Computed values

r2SCAN predicts that monoclinic Cu2S3Si (no spin) has a volume per atom of 17.4 Å3/atom. PBE0 gives RbCuF4 (P42/m) a net magnetic moment μ of 0.00 μB per atom. r2SCAN+U gives BaNi4O8 (P-3m1, #164) a volume per atom of 13.2 Å3/atom. r2SCAN+rVV10 predicts that Sr2AuBi (Fm-3m) has a B0 of 41 GPa. HSE06 predicts that Ag3S2Tl (P-3m1, #164) has a calculated minimum direct energy gap of 2.44 eV, a mass per unit volume of 5.79 g/cc and a decomposition energy ΔEd (compound minus competing phases) of 37 meV atom⁻¹. r2SCAN predicts that H6K2LiMg (Fm-3m, #225) has a H s partial density of states at the Fermi level of 0.272 per eV per atom of any kind. r2SCAN predicts that Co5La11Zn3 (Cm, #8) has a formation energy from the elements of -0.05 eV per atom. PBE predicts that BBa2InSe5 (Pmc2_1, #26) has a mass per unit volume of 4.76 g/cc, a decomposition energy ΔEd (compound minus competing phases) of 21 meV atom⁻¹ and a cohesive energy (E_coh) of 3.97 eV per atom. HSE06 predicts that double perovskite AgAsCl6Cs2 (Fm-3m, #225) has a calculated band gap of 2.13 eV. r2SCAN+U predicts that FeNiO2 (I4_1/amd, #141) has a calculated minimum direct energy gap of 1.89 eV. DD-r2SCANH with spin-orbit coupling gives O2Te (P2_1/c, #14) a DD-r2SCANH minimum direct gap minus fundamental gap of 0.00 eV. r2SCAN gives CaO3Se (P2_1/c, #14) a volume per atom of 14.2 Å3/atom. r2SCAN gives Cu2F8GdLi (I422, #97) a calculated band gap of 2.06 eV. r2SCAN+rVV10 gives Al(SeO3)Cl·6H2O (R3, #146) a mass per unit volume of 2.40 g/cc and a cohesive energy (E_coh) of 3.82 eV per atom. r2SCAN+U+rVV10 gives AgF5Mn (P-1, #2) a net magnetic moment μ of 0.43 μB per atom. r2SCAN+D4 gives P2PoRa2S5 (P-1, #2) a mass per unit volume of 5.03 g/cc. HSE06 predicts that SrMgGe2O6 (C2/c) has a net magnetic moment μ of 0.00 μB per atom. r2SCAN predicts that scheelite-type NaO8W2Yb (I-4, #82) has a volume per atom of 12.3 Å3/atom. r2SCAN predicts that Ni3Sn-type LaAl3 (P63/mmc) has a mass per unit volume of 4.07 g/cc, a cohesive energy (E_coh) of 4.16 eV per atom and an electronic density of states at the Fermi level N(EF) of 0.34 per eV per atom. In the lab, LaAl3 (P63/mmc) shows a density of 4.12 g/cm³ (X-ray density). r2SCAN gives Ca2F7Y (Immm, #71) a mass per unit volume of 4.04 g/cc, a decomposition energy ΔEd (compound minus competing phases) of 84 meV atom⁻¹ and a cohesive energy (E_coh) of 5.70 eV per atom. r2SCAN gives As2CuF2FeSr2 (Pccm, #49) a mass per unit volume of 5.48 g/cc and a cohesive energy (E_coh) of 4.49 eV per atom. PBEsol+DMFT at 600 K, paramagnetic predicts that AgF4Li2 (P2_1/c, #14) (double counting: following, kelvin: 600) has a paramagnetic DMFT band gap of 3.7 eV, a largest long-time local moment (z component, paramagnetic DMFT) of 0.9 μB and a maximum instantaneous local moment along a single axis (DMFT) of 0.95 μB. r2SCAN gives Li2O3Pd2 (P-1, #2) a net magnetic moment μ of 0.00 μB per atom. r2SCAN+rVV10 gives tistarite (O3Ti2) a volume per atom of 10.2 Å3/atom. Experimentally, O3Ti2 (R-3c) has a volume of 10.53 Å³/atom (diffraction).